Calculated properties

Calculations on a B1 Hf1(100) slab [Cmcm, No. 63] (10.5 Å thick layer) with r2SCAN+SOC yield an electronic density of states near the Fermi level (within about 0.2 eV) of 0.407 states/eV per atom.
With OFR2, we obtain for Hf1 Ni1 Si3 W1 [Pm, No. 6] an electronic density of states near the Fermi level (within about 0.4 eV) of 0.433 states/eV per atom.
With DD-RSH-CAM, we obtain for a neutral Ga vacancy in InGaAl4As6 [P3m1] (48-atom cell) (remark: doubtful: the moment doesn't fit the electron count, so bands are partly filled on this k-mesh) a calculated largest Eg near the Fermi energy of 0.705 eV, a calculated energy of the lowest unoccupied state relative to the highest occupied state of 0.000 eV, a total magnetic moment per cell of 2 Bohr magnetons and a largest single-site spin moment (m_max) of 0.322 Bohr magnetons.
With TM, we obtain for Sn substituting for Si (site 3 of 3) in Pd4GeSi3 [Pm] (1 in 12) an electronic density of states near the Fermi level (within about 0.4 eV) of 0.284 states/eV per atom.
Calculations on an Au1 Hf1 Pt2(110) slab [P4/mmm, No. 123] (4.9 Å thick layer) with r2SCAN+SOC (remark: doubtful) yield a workfunction of 4.7 eV.
With r2SCAN, we obtain for ordered Cs0.5K0.5MgSb [P4mm, No. 99] a unit cell dimension a of 4.880 Å and a c lattice constant of 8.853 Å.
Calculations on an As1 Ca2 N1 Zn1(100) slab [P21/m, No. 11] (6.3 Å thick layer) with HSE06 yield an IP of 2.7 eV.
With MACE-MPA-0 (machine-learned potential), we obtain for a neutral Cu interstitial in SrAs2S4 [P1] (35-atom cell, from the pure elements) a formation energy E_f of -0.1 eV.
Calculations on a Cu2 In2 Sb1(100) slab [C2/m, No. 12] (4.3 Å thick layer) with HSE06 yield a calculated VBM–CBM gap of 0.0 eV.
With PET-MAD-S 1.6 (machine-learned potential), we obtain for a sulfur-for-selenium substitution in La1 Pd4 Se2 [P42/mnm, No. 136] (1-in-8 replacement) an energy of substitution of -0.1 eV.
Calculations on a palladium-for-rhodium substitution in Rh3 Ti1 [Pm-3m, No. 221] (1-in-24 replacement) with r2SCAN+SOC yield an electronic density of states near the Fermi level (within about 0.4 eV) of 0.822 states/eV per atom.
As measured, Cu2 O1 (Pn-3m) has a volume of 12.96 Å³/atom (diffraction). With r2SCAN+D4, we obtain for Cu2 O1 [Cmcm, No. 63] a mean atomic volume of 13 A^3/atom.